HSE06 gives PtSrS (space group No. 62) a calculated Eg^dir of 1.24 eV.

HSE06 gives Lu2CBr2 (space group No. 166) a calculated Eg^dir of 1.84 eV.

HSE06 predicts that CaZnSe4C4N4 (space group No. 2) has a calculated Eg^dir of 4.41 eV.

r2SCAN+rVV10 predicts that Zn2NH2F3 (space group No. 11) has a calculated Eg^dir of 2.52 eV.

HSE06 gives GeBr2 (space group No. 147) a calculated Eg^dir of 3.12 eV.

r²SCAN predicts that GaBiO3 (space group No. 8) has a calculated Eg^dir of 3.45 eV.

HSE06 predicts that In2CuP5 (space group No. 82) has a calculated Eg^dir of 1.22 eV.

HSE06 gives Si2P4O3F2 (space group No. 4) a calculated Eg^dir of 1.70 eV.

HSE06 gives Cu2ZnGeSe4 (space group I-4) a calculated Eg^dir of 1.16 eV, a density of 5.45 g/cc and a signed distance to the hull of all other phases (positive above) of -13 meV/atom. When it is measured, the band gap is 1.38 eV (powder, diffuse reflectance). When Cu2ZnGeSe4 (tetragonal) is measured, the density is 5.54 g/cm³.

HSE06 predicts that BaCdPF (space group P4/nmm) has a calculated Eg^dir of 1.86 eV, a density of 5.51 g/cc and a signed distance to the hull of all other phases (positive above) of 7 meV/atom.

HSE06 predicts that ZrCu2SeI4 (space group No. 79) has a calculated Eg^dir of 1.93 eV.

HSE06 predicts that CaLiSb (space group No. 62) has a calculated Eg^dir of 1.13 eV.